First-principles data

In experiments on unstrained CdTe (F-43m), the volume is 34.01 Å³/atom (diffraction). MACE-MPA-0+D3(BJ) (machine-learned potential) predicts that zinc-blende cadmium telluride (F-43m) (+0.5% uniaxial strain along [111]) has an average volume per atom of 35.2 A^3/atom.